compound  symmetry  system  experimental value  theory  remark  result
Li$_2$CaZrAs$_4$  P4mm  (110) biaxial strain, ε = +0.75%  -  DFT-PBEsol  -  mean density of states in a window of roughly ±0.2 eV centred on E$_F$ 0.335 states/eV per atom; elastic strain energy 0.768 meV atom⁻¹; ⟨σ$_∥$⟩ (tension positive) 0.939 GPa
UAu$_2$  P6/mmm  -  ordered moment = 1 μB (for U, 2 K, magnetometry and neutron diffraction)  DFT-PBEsol  not the ground state  mean density of states in a window of roughly ±0.2 eV centred on E$_F$ 1.660 states/eV per atom; mean magnitude of the group velocity on the Fermi surface 1.843 10⁵ m/s; spin polarization ratio near the Fermi energy 72.41 %; maximum spin magnetic moment on a single atom 2.071 μB
W$_2$Mo$_2$CrN$_5$  P3m1  uniaxial [0001] strain of +1.5%  -  TPSS  -  mean density of states in a window of roughly ±0.2 eV centred on E$_F$ 0.684 states/eV per atom
VSnO2  R-3m  -  -  HISS  -  mean density of states in a window of roughly ±0.2 eV centred on E$_F$ 0.097 states/eV per atom; spin polarization ratio near the Fermi energy 2.85 %; maximum spin magnetic moment on a single atom 1.702 μB
IrCu  Pm-3m  -  -  revTPSS  -  mean density of states in a window of roughly ±0.2 eV centred on E$_F$ 1.214 states/eV per atom; mean magnitude of the group velocity on the Fermi surface 3.732 10⁵ m/s; spin polarization ratio near the Fermi energy -6.22 %; maximum spin magnetic moment on a single atom 0.634 μB
TaNbNi  P4/nmm  -  -  DFT-PBEsol  -  mean density of states in a window of roughly ±0.2 eV centred on E$_F$ 0.854 states/eV per atom; shear modulus (VRH average) 67.86 GPa; Hill-averaged Young's modulus 183.7 GPa; elastic stiffness constant C$_{11}$ 282.5 GPa; elastic stiffness constant C$_{12}$ 185.4 GPa; elastic stiffness constant C$_{13}$ 154.5 GPa
Y$_2$FeAu  P4/mmm  -  -  LDA+SOC  doubtful  mean density of states in a window of roughly ±0.2 eV centred on E$_F$ 0.708 states/eV per atom; maximum spin magnetic moment on a single atom 0.027 μB
PdNb$_2$S$_6$  C2/m  (010) biaxial strain, ε = -1.2%  -  r2SCAN+D3(BJ)  -  mean density of states in a window of roughly ±0.2 eV centred on E$_F$ 0.132 states/eV per atom; elastic strain energy 2.318 meV atom⁻¹; ⟨σ$_∥$⟩ (tension positive) -1.654 GPa